| Compound | Space group | Case | expt. | Method | Calculated E$_g$ [eV] |
|---|---|---|---|---|---|
| monoclinic C$_{10}$H$_8$P$_3$O$_6$V | C2 | - | - | RS-DDH | 1.43 |
| tetragonal Gd$_3$Co$_2$Zn | P4/mmm | on the lattice of Lu3Co2Zn | - | r2SCAN | 0.00 |
| monoclinic Ga$_3$BP$_2$Sb$_2$ | Cm | +1.5% shear strain between [100] and [010] | - | WC | 0.00 |
| rhombohedral CsIrF$_6$ | R$\bar{3}$m | - | - | LDA | 0.00 |
| trigonal BaYCu$_2$Si$_2$ | P$\bar{3}$m1 | - | - | HSE03 | 0.00 |
| Hf3NbSe8 | P-6m2 | - | - | r2SCAN | 0.00 |
| monoclinic Ga$_3$SiCP$_2$N | Pm | - | - | MN15 | 2.85 |
| HfSe3 | P21/m | +2% uniaxial strain along [100] | unstrained HfSe3 (ZrSe3 type, P21/m): optical gap 1.02 eV (diffuse reflectance spectroscopy) | HSE06+D3 | 1.09 |
| Heusler TiCo$_2$Ge | - | - | - | PBEsol | 0.00 |
| orthorhombic ZnGeAs$_2$ | Fdd2 | - | ZnGeAs2 (I-42d): band gap 1.15 eV | r2SCAN | 0.58 |
| hexagonal InSe | P6$_3$mc | - | InSe (γ, R3m): band gap 1.25 eV (single crystal, 298 K, PL peak energy, exfoliated multilayer flake about 20 nm thick, photoluminescence) | HSE06+D3(BJ) | 1.17 |
| trigonal KAg$_3$ZnC$_6$N$_6$ | P312 | - | - | GW (G₀W₀@HSE06) | 5.16 |
| tetragonal Fe$_2$PtB$_2$ | P4/mbm | on the lattice of Fe2NiB2 | - | HSE06 | 0.00 |
| rhombohedral Na$_2$Cu$_2$CaBi$_2$ | R$\bar{3}$m | - | - | HSE06 | 0.00 |
| monoclinic Hf$_2$WS$_4$Se$_2$ | Cm | - | - | r2SCAN+D3(BJ) | 0.00 |
| H4Hg2N2BrCl | Pmm2 | +1.2% biaxial strain in the (001) plane | - | M11-L | 2.76 |
| tetragonal AsGaO$_2$S | P4mm | - | - | PBEsol+D3(BJ) | 1.07 |
| rhombohedral MgPb$_4$S$_5$ | R$\bar{3}$m | -1.5% uniaxial strain along [11-20], other dimensions held | - | HSE06 | 0.62 |
| orthorhombic AgCu$_4$NiSn$_2$ | Pmm2 | -3% uniaxial strain along [010], other dimensions held | - | PBEsol | 0.00 |
| triclinic SrAg$_2$GeS$_2$Se$_2$ | P1 | -3% biaxial strain in the (010) plane | - | evGW@r2SCAN | 1.37 |
| 1T-Nb$_2$CS$_2$ | P$\bar{3}$m1 | +1.5% shear strain between [1-100] and [0001] | unstrained Nb2CS2 (MXene): band gap 0 eV (a metal, no gap) | PBEsol+DMFT | 0.00 |
| CoCl2 | P-3m1 | - | CoCl2 (R-3m): optical gap 3.35 eV (single crystal, charge-transfer absorption edge) | SCAN+rVV10 | 1.91 |
| orthorhombic Fe$_2$Pt$_2$Ni$_3$ | Cmmm | - | - | r2SCAN | 0.00 |
| 4H-ZnS | - | - | band gap 3.85 eV (4H) | PBE0 | 4.23 |